Simulation summary

DFT (PBEsol) run on CaO4Se (space group I41/a, tetragonal) (remark: without LO-TO splitting) finished: maximum zone-center phonon frequency (no LO-TO splitting) = 836 cm⁻¹
HSE06@PBE run on Ge6Se5Te (space group Cm, monoclinic) (remark: doubtful: the step to a band edge, which was taken from another method's bands, may not hold here) finished: calculated E_gap = 0.37 eV
DFT (PBE) run on Ge4NiPd2Pt (space group Pm, monoclinic), biaxially strained by -2.25% in the (001) plane finished: a-axis lattice constant = 5.590 Å, lattice constant b = 3.552 Å, cell length c = 6.336 Å, mass density = 9.995 g/cm^3, average distance from each atom to its closest neighbor = 2.460 Å, minimum first-shell coordination distance d_min of Ni = 2.434 Å
DFT (r2SCAN) run on Si5W3Zr (space group Cm, monoclinic) finished: formation energy per atom = -0.19 eV per atom
DFT (PBEsol) run on B3NP2 (space group P3m1, trigonal) finished: harmonic mean of the directional hole effective masses = 0.359 mₑ
LAK run on NbO5V (space group Cm, monoclinic), biaxially strained by +3% in the (001) plane finished: me* = 3.78 mₑ
DFT (PBEsol) run on BaTiO3 (space group Amm2), -1.6% biaxial strain in the (001) plane finished: lowest optical-branch frequency at the BZ center (negative for an imaginary mode) = 158.5 cm⁻¹, mean high-frequency relative permittivity = 6.059, static refractive index n(0) averaged over directions = 2.462; vs measured: unstrained BaTiO3 (P4mm): electronic permittivity = 5.76 (square of refractive index); unstrained BaTiO3 (orthorhombic, Amm2): refractive index = 2.395 (at 589 nm, least principal value)
r²SCAN+rVV10 run on PtSe4Ta (space group P2/m, monoclinic) (remark: doubtful: it includes the strain energy of another functional's geometry) finished: formation energy per atom = -0.56 eV per atom
PET-OMAD-S (machine-learned potential) run on CSi (space group R-3m, rhombohedral) finished: average volume per atom = 10.9 A^3/atom; vs measured: CSi (R3m): volume = 10.33 Å³/atom (diffraction)
PET-OMat-S (machine-learned potential) run on Li3NbS2Te2 (space group Cmm2) finished: modulus of rigidity (Hill average) = 7.32 GPa, Hill Young's modulus EH = 19.86 GPa
PET-OMat-S (machine-learned potential) run on Zr2N2ClBr, sheet finished: average two-dimensional elastic modulus E2D = 121.5 N/m
MACE-MPA-0 (machine-learned potential) run on Al2Ba3O8Ti (space group Cm, monoclinic) finished: modulus of rigidity (Hill average) = 31.82 GPa, Hill Young's modulus EH = 79.17 GPa, νH = 0.244, longitudinal wave velocity of the polycrystalline aggregate = 4.387 km/s, polycrystalline shear wave velocity = 2.553 km/s, θD from elastic constants = 337.5 K
GW (G₀W₀@PBE) run on Al3AsP2 (space group I-4m2, tetragonal) finished: calculated E_gap = 2.22 eV
DFT (PBE) run on HfO2 (space group Pca21) finished: me* = 1.98 mₑ
PBE+U run on Cl3CoNa (space group Cmcm, orthorhombic), biaxially strained by +1.6% in the (001) plane finished: net magnetic moment μ = 0.60 Bohr magnetons per atom
DFT (r2SCAN) run on PbSi3 (space group Fmm2, orthorhombic) (remark: doubtful) finished: N(E) within ~0.2 eV of EF = 0.042 states/eV per atom
DFT (PBE) run on Ni2NCl (space group P-4m2) (remark: doubtful: it includes the strain energy of another functional's geometry) finished: formation energy per atom = 0.15 eV per atom
HSE06@PBE run on OsSbS (space group P21/c), +4.5% uniaxial strain along [100] finished: calculated E_gap = 1.66 eV; vs measured: unstrained OsSbS (P21/c): band gap = 1.2 eV (thermal gap, from data above 700 K, resistivity vs temperature)
DFT (PBE) run on GeSSe (space group Cc, monoclinic), uniaxial strain ε = -3% along [001] finished: distance from selenium to the furthest atom in its first coordination sphere = 2.397 Å, average Poisson strain = 1.033 %
DFT (PBEsol) run on Co2AgCu (space group P-6m2) finished: N(E) within ~0.2 eV of EF = 1.053 states/eV per atom, Fermi-surface average of vF = 3.087 10⁵ m/s, spin polarisation in the vicinity of the Fermi level = -70.06 %, modulus of rigidity (Hill average) = 65.09 GPa, Hill Young's modulus EH = 173.3 GPa, stiffness matrix element C11 = 290.9 GPa
DFT (LDA) run on Pb6S2SeTe3 (space group P31m, trigonal) finished: harmonic mean of the directional hole effective masses = 0.369 mₑ
MACE-MPA-0 (machine-learned potential) run on La3N3O4Sn2 (space group Immm, orthorhombic) finished: lowest optical-branch frequency at the BZ center (negative for an imaginary mode) = -173.8 cm⁻¹
DFT (PBE) run on Ge2Mn2Nb4Si3 (space group Ibam, orthorhombic) finished: average volume per atom = 15.0 A^3/atom
PW91 run on N2WZr (space group R-3m, rhombohedral) finished: N(E) within ~0.2 eV of EF = 0.474 states/eV per atom, Fermi-surface average of vF = 6.032 10⁵ m/s
DFT (PBE) run on MgPtSe2 (space group C2/m, monoclinic) finished: average volume per atom = 21.7 A^3/atom
DFT (PBEsol) run on NaCl-type CsF, at p = 2 GPa finished: harmonic mean of the directional hole effective masses = 1.613 mₑ
GFN1-xTB (tight binding) run on Ge7Pb (space group P3m1, trigonal) (remark: without LO-TO splitting) finished: maximum zone-center phonon frequency (no LO-TO splitting) = 224 cm⁻¹
DFT (LDA) run on As6Nb5 (space group P63/mcm, hexagonal) finished: N(E) within ~0.4 eV of EF = 0.617 states/eV per atom
DFT (PBE) run on CoCuInSb (space group Pmn21), +1.2% biaxial strain in the (001) plane finished: N(E) within ~0.2 eV of EF = 0.641 states/eV per atom, strain energy per atom = 2.455 meV atom⁻¹, mean biaxial stress (tension positive) = 1.771 GPa
PET-MAD-S 1.6 (machine-learned potential) run on hcp Au finished: average volume per atom = 17.9 A^3/atom; vs measured: volume = 17.77 Å³/atom (diffraction)
PET-OMat-S (machine-learned potential) run on IrLaSi3 (space group I4mm, tetragonal), biaxially strained by -2% in the (001) plane finished: strain energy per atom = 9.856 meV atom⁻¹, mean biaxial stress (tension positive) = -4.514 GPa
rev-vdW-DF2 run on BaSrTi2O6 (space group P4/mmm), at 3 GPa (remark: doubtful) finished: harmonic mean of the directional hole effective masses = 1.135 mₑ